{"compound": "tetragonal CdBaSr₂", "space_group": "#99", "method": "SevenNet-0 (machine-learned potential)", "volume per atom [A^3/atom]": 46.4}
{"compound": "monoclinic Hf₃S₅Se", "space_group": "#8", "method": "HSE06+D3(BJ)", "volume per atom [A^3/atom]": 21.7}
{"compound": "orthorhombic CuPt₂Co", "space_group": "#47", "method": "LDA", "volume per atom [A^3/atom]": 12.8}
{"compound": "tetragonal InAgMg₂Se₄", "space_group": "#121", "system": "at 2 GPa", "method": "GGA-PBEsol", "volume per atom [A^3/atom]": 25.7}
{"compound": "NiAs-type SnIr", "space_group": "#194", "system": "at 6 GPa", "method": "r2SCAN+SOC", "volume per atom [A^3/atom]": 18.8, "experiment": "SnIr (P63/mmc) at ambient pressure: volume 19.05 Å³/atom (diffraction)"}
{"compound": "MgAuZn", "space_group": "Pm", "method": "GGA-PBEsol", "volume per atom [A^3/atom]": 16.3}
{"compound": "orthorhombic Rh₆WMo₂Mg₃", "space_group": "#65", "method": "GGA-PBEsol", "volume per atom [A^3/atom]": 14.6}
{"compound": "hexagonal close-packed Al", "method": "HSE06", "volume per atom [A^3/atom]": 16.4, "experiment": "Al (Fm-3m): volume 16.41 Å³/atom (diffraction)"}
{"compound": "cubic GaAgFr₂F₆", "space_group": "#225", "system": "+1.5% biaxial strain in the (111) plane", "method": "r2SCAN+D3(BJ)-ATM", "volume per atom [A^3/atom]": 17.7}
{"compound": "monoclinic NiP2", "space_group": "C2/c", "system": "+3% biaxial strain in the (010) plane", "method": "GAM", "volume per atom [A^3/atom]": 15.6, "experiment": "unstrained NiP2 (C2/c): volume 14.59 Å³/atom (diffraction)"}
{"compound": "hexagonal PtSrP", "space_group": "#187", "method": "rMS-RPBEl", "volume per atom [A^3/atom]": 22.4}
{"compound": "trigonal ordered Sn₀.₁₂₅Si₀.₃₇₅Ge₀.₅", "space_group": "#156", "method": "optB88-vdW", "volume per atom [A^3/atom]": 24.1}
{"compound": "Ti8NbVCo2", "space_group": "I4/mmm", "system": "+3% biaxial strain in the (001) plane", "method": "MACE-MPA-0 (machine-learned potential)", "volume per atom [A^3/atom]": 15.7}
{"compound": "tetragonal In₂Cu₄La", "space_group": "#139", "method": "r2SCAN+SOC", "volume per atom [A^3/atom]": 17.8}
{"compound": "monoclinic SbVO₄", "space_group": "#5", "method": "r²SCAN", "volume per atom [A^3/atom]": 16.6}
{"compound": "tetragonal Sr₄PBiO", "space_group": "#107", "method": "PET-MAD-S 1.6 (machine-learned potential)", "volume per atom [A^3/atom]": 29.4}
{"compound": "monoclinic ordered Ta₀.₅Nb₀.₅OBr₂I", "space_group": "#8", "system": "+1.6% uniaxial strain along [001]", "method": "r2SCAN+rVV10", "volume per atom [A^3/atom]": 27.9}
{"compound": "trigonal Al₆PAs₂Sb₃", "space_group": "#156", "method": "r²SCAN", "volume per atom [A^3/atom]": 25.6}
{"compound": "rocksalt ZnO", "space_group": "#225", "system": "+0.75% uniaxial strain along [001]", "method": "LDA", "volume per atom [A^3/atom]": 9.3, "experiment": "unstrained ZnO (P63mc): volume 11.90 Å³/atom (293 K, diffraction)"}
{"compound": "monoclinic SbO₂", "space_group": "#12", "method": "BEEF-vdW", "volume per atom [A^3/atom]": 16.0, "experiment": "SbO2 (Pna21): volume 12.83 Å³/atom (diffraction)"}
{"compound": "tetragonal AgPt₂Mo", "space_group": "#123", "method": "GGA-PBEsol", "volume per atom [A^3/atom]": 15.3}
{"compound": "Zr2CrMnFe2", "space_group": "C2/m", "method": "r2SCAN+rVV10", "remark": "doubtful", "volume per atom [A^3/atom]": 15.3}
{"compound": "tetragonal ZnRhNiTa", "space_group": "#119", "method": "HSE06", "volume per atom [A^3/atom]": 13.7}
{"compound": "V4AuCuC2", "space_group": "P-6m2", "method": "WC", "volume per atom [A^3/atom]": 11.8}
{"compound": "cubic AlW", "space_group": "#221", "method": "GGA-PBEsol", "volume per atom [A^3/atom]": 14.9}
{"compound": "cubic TaKO₃", "space_group": "#221", "system": "-2% uniaxial strain along [111]", "method": "r²SCAN", "volume per atom [A^3/atom]": 12.6, "experiment": "unstrained TaKO3 (Pm-3m): volume 12.69 Å³/atom (298 K, diffraction)"}
{"compound": "tetragonal Re₃Ti₅", "space_group": "#123", "method": "PET-MAD-S 1.6 (machine-learned potential)", "volume per atom [A^3/atom]": 15.7}
{"compound": "hexagonal SnCuSr", "space_group": "#194", "method": "GGA-PBEsol", "volume per atom [A^3/atom]": 26.3}
{"compound": "trigonal AlLiS₂", "space_group": "#156", "method": "PET-OMat-S+D3(BJ) (machine-learned potential)", "volume per atom [A^3/atom]": 16.7}
{"compound": "orthorhombic Mo₆NbW", "space_group": "#38", "method": "SOGGA", "volume per atom [A^3/atom]": 15.5}
{"compound": "Zn2GeSiAs4", "space_group": "I-4", "method": "MACE-MPA-0 (machine-learned potential)", "volume per atom [A^3/atom]": 22.9}
{"compound": "tetragonal Au₄Si", "space_group": "#121", "method": "GGA-PBEsol", "volume per atom [A^3/atom]": 17.5}